DFT results

Crystal, Space group, System, Method, Remark, Result, experimental value
Ba2IrO4, I4/mmm, neutral O monovacancy (VO), DFT-r2SCAN, -, change in net magnetic moment per vacancy 2.16 μ_B, -
AlGeO3, P-31m, -, DD-r2SCANH with spin-orbit coupling, -, calculated energy band gap 6.65 eV, -
ScV2O4, I41/amd, -, DFT-r2SCAN, -, modulus of rigidity (G) 48 GPa; elastic modulus (E) 134 GPa, -
LaWO4, P2/c, -, r2SCAN+U, -, heat of formation -2.93 eV per atom, -
Hf5Al3C, P6_3/mcm, (10-10) facet, RPBE, "on (10−10), with the saddle 0.24 eV below the gas", DFT-RPBE H2O dissociation barrier starting from the gas-phase molecule 0.00 eV, -
Mn2CrSbO6, R3, -, r2SCAN+U+rVV10, -, net magnetization 0.00 μB/atom, -
Ti2Ge3Si, Pmma, isolated In solute atom, DFT-r2SCAN, -, ΔH_sol(In) 0.45 eV; solution energy of In referenced to its chemical potential at saturation 0.45 eV; V(cell with one In solute) − V(pristine cell) 8.9 Å3, -
GdH2Cl, R-3m, -, r2SCAN+rVV10, -, heat of formation -1.41 eV per atom, -
Sr24Ca7RhO32, Pm, -, DFT-r2SCAN, -, modulus of rigidity (G) 60 GPa; elastic modulus (E) 148 GPa, -
CsPt2Se3, R-3m, -, r2SCAN+rVV10, -, hydrogenic donor binding energy 69.9 meV; effective Bohr radius of a hydrogenic donor 10.8 Å; effective static dielectric constant seen by a point charge 9.8, -
Sr3CaO4, Pm-3m, -, "the study of doping limits (r2SCAN, against HSE06's band edges)", -, n-type doping limit (E_CBM − EF) 0.566 eV; p-type Fermi-level pinning energy above the valence-band maximum 0.27 eV, -
Hf3InN, Cmcm, -, DFT-r2SCAN, -, V/N 17.7 Å³ per atom, -
monoclinic HfO2, P21/c, -, DFT-HSE06, -, calculated minimum vertical gap between the valence and conduction bands 5.79 eV, "smallest direct gap 5.61 eV (monoclinic, powder, 300 K, diffuse reflectance)"
DyBi2O4Cl, P4/mmm, -, DFT-HSE06, 4f levels left out, calculated minimum vertical gap between the valence and conduction bands 2.78 eV; calculated SOC-corrected band gap 2.25 eV, -
Bi2MgSnO6, R3, (01-12) facet, DFT-r2SCAN, -, E_surf 0.77 J m-2, -
wurtzite ZnO, -, Cu incorporated on the Zn sublattice (CuZn), "r2SCAN, against HSE06's band edges", -, donor ionization energy 1.57 eV; energy separation between the deepest defect level and the nearest band edge 0.95 eV, -